## Hf2ZrC3 (space group Immm)
PBEsol results
cell volume per atom: 12.4 A^3/atom

## GaAl2As3 (space group Imm2)
PBE+D3 results
cell volume per atom: 23.3 A^3/atom

## WCrPN (space group P3m1)
PBE results
remark: doubtful
cell volume per atom: 11.3 A^3/atom

## bct tin (space group I4/mmm)
LDA results
cell volume per atom: 25.9 A^3/atom
measured: volume = 29.51 Å³/atom (diffraction)

## Co2ZrSi2 (space group I4/mmm)
SevenNet-0 (machine-learned potential) results
cell volume per atom: 13.6 A^3/atom

## Ga2AlP2As (space group Cm)
PBEsol results
cell volume per atom: 21.0 A^3/atom

## Sr3CaHf2Sn2O12 (space group P-4)
PBEsol results
cell volume per atom: 13.2 A^3/atom

## ordered In0.75Al0.25As (space group Pm)
PBEsol results
cell volume per atom: 26.8 A^3/atom

## rock-salt NaF (space group Fm-3m)
PBEsol results
cell volume per atom: 12.7 A^3/atom
measured: volume = 12.44 Å³/atom (303 K, diffraction)

## Na4Ag4SeSTe2 (space group I4mm)
PBEsol+D3 results
cell volume per atom: 21.9 A^3/atom

## Ni3Au2 (space group R-3m)
PBEsol results
cell volume per atom: 13.4 A^3/atom

## ZrSnS2Se2 (space group P2/m)
PBE+D3(BJ) results
cell volume per atom: 23.9 A^3/atom

## FeTi2S4 (space group C2/m)
LDA results
cell volume per atom: 14.3 A^3/atom

## ordered Sn0.5Ge0.5O2 (space group P21/c)
rigid-ion Morse (force field) results
cell volume per atom: 10.6 A^3/atom

## Lu4ScGaAl2O12 (space group R3)
MACE-MPA-0 (machine-learned potential) results
cell volume per atom: 11.7 A^3/atom

## V3Al3BiSb2 (space group C2)
PET-OMat-S (machine-learned potential) results
cell volume per atom: 17.5 A^3/atom

## LaNi2Ge2 (space group Fmmm)
PET-OMat-S (machine-learned potential) results
cell volume per atom: 17.5 A^3/atom

## antiperovskite Sc3SnC
PBE results
cell volume per atom: 18.7 A^3/atom

## magnesium oxide (MgO)
CHGNet 0.3.0 (machine-learned potential) results
cell volume per atom: 9.6 A^3/atom
measured: volume = 9.34 Å³/atom (diffraction)

## CrFeRh2 (space group Pmmm)
MACE-MPA-0 (machine-learned potential) results
cell volume per atom: 13.2 A^3/atom

## Sr2HfSiO6 (space group Fm-3m)
PBEsol results
cell volume per atom: 11.5 A^3/atom

## MoSiC2 (space group P63mc)
PBEsol results
cell volume per atom: 11.5 A^3/atom

## α-terbium
PET-OMat-S (machine-learned potential) results
cell volume per atom: 32.5 A^3/atom
measured: volume = 32.13 Å³/atom (diffraction)

## TaTiRu3Co3 (space group P4mm)
r2SCAN results
cell volume per atom: 12.9 A^3/atom

## Y3Cu2 (space group P63/m)
PBEsol results
cell volume per atom: 23.1 A^3/atom

## Sc2Ge2Se3S2 (space group P-3m1)
rVV10 results
cell volume per atom: 23.0 A^3/atom

## Fe6Co4NiPt (space group C2/m)
PBE results
cell volume per atom: 12.1 A^3/atom

## VTaO4 (space group F222)
PET-OMat-S (machine-learned potential) results
cell volume per atom: 12.8 A^3/atom

## Ga2BAs3 (space group P3m1)
PET-OMat-S+D3(BJ) (machine-learned potential) results
cell volume per atom: 19.7 A^3/atom

## LiCu3 (space group Pm-3m)
PBEsol results
cell volume per atom: 11.4 A^3/atom

## HfTaNbC3 (space group P3m1)
MACE-MPA-0 (machine-learned potential) results
cell volume per atom: 11.6 A^3/atom

## GaAlSbAs (space group R3m)
PET-OMat-S (machine-learned potential) results
cell volume per atom: 26.7 A^3/atom